DFT results

CaSc2O4 (Fd-3m), temperature: 300 by r²SCAN => r2SCAN BTE lattice thermal conductivity along c at 300 K 13.59 W m⁻¹ K⁻¹
Ca8 Li2 O9 (No. 166), temperature: 300, grain: 20 by r²SCAN => r2SCAN BTE lattice thermal conductivity along c at 300 K 10.62 W m⁻¹ K⁻¹
Al4O2(BO4)(BO3) (Cmc21), temperature: 300 by r²SCAN => r2SCAN BTE lattice thermal conductivity along c at 300 K 10.30 W m⁻¹ K⁻¹
2H-WS2 (P63/mmc), temperature: 300 by r²SCAN+rVV10 => r2SCAN BTE lattice thermal conductivity along c at 300 K 1.90 W m⁻¹ K⁻¹, gain in phonon thermal conductivity at 300 K on removing isotope scattering (r2SCAN with a dispersion correction) 32.5 %; vs experimental value: thermal conductivity 2.9 W/(m K) (along c, 295 K, frequency-domain thermoreflectance)
Al1 As1 Ge2 Si2 (No. 156), temperature: 300 by r²SCAN => r2SCAN BTE lattice thermal conductivity along c at 300 K 85.10 W m⁻¹ K⁻¹, increase in κ_L from natural abundance to isotopically pure at 300 K in r2SCAN 23.8 %
O12 Pt3 Sb2 Tl2 (No. 12), temperature: 300 by r²SCAN+rVV10 => r2SCAN BTE lattice thermal conductivity along c at 300 K 1.65 W m⁻¹ K⁻¹
B2 Be1 N4 Si1 (No. 82), temperature: 300 by r²SCAN => r2SCAN BTE lattice thermal conductivity along c at 300 K 241.58 W m⁻¹ K⁻¹
LaBiHf2O7 (P43), temperature: 300 by r²SCAN => r2SCAN BTE lattice thermal conductivity along c at 300 K 1.11 W m⁻¹ K⁻¹
In4 S3 (No. 36), temperature: 300 by r²SCAN => r2SCAN BTE lattice thermal conductivity along c at 300 K 0.46 W m⁻¹ K⁻¹
ordered Mg0.375Cd0.625Se2 (No. 1), temperature: 300 by r²SCAN+rVV10 => r2SCAN BTE lattice thermal conductivity along c at 300 K 1.53 W m⁻¹ K⁻¹
Cu2 Te4 Ti1 Zn1 (No. 144), temperature: 300 by r²SCAN => r2SCAN BTE lattice thermal conductivity along c at 300 K 4.29 W m⁻¹ K⁻¹
Co1 Hf1 Ni1 Si2 Ta1 (No. 160), temperature: 300 by r²SCAN => r2SCAN BTE lattice thermal conductivity along c at 300 K 22.79 W m⁻¹ K⁻¹
Re1 S1 Se1 (No. 2), temperature: 300 by r²SCAN+rVV10 => r2SCAN BTE lattice thermal conductivity along c at 300 K 5.43 W m⁻¹ K⁻¹
zincblende GaN (No. 216), temperature: 300 by r²SCAN => r2SCAN BTE lattice thermal conductivity along c at 300 K 224.11 W m⁻¹ K⁻¹, increase in κ_L from natural abundance to isotopically pure at 300 K in r2SCAN 44.0 %; vs experimental value: GaN (wurtzite, P63mc): thermal conductivity 225 W/(m K) (along c, low defect density, natural isotopes)
Cs4 Sb10 Sn6 Zn7 (No. 161), temperature: 300 by r²SCAN => r2SCAN BTE lattice thermal conductivity along c at 300 K 1.24 W m⁻¹ K⁻¹
BeW6O12 (R3), temperature: 300 by r²SCAN => r2SCAN BTE lattice thermal conductivity along c at 300 K 19.46 W m⁻¹ K⁻¹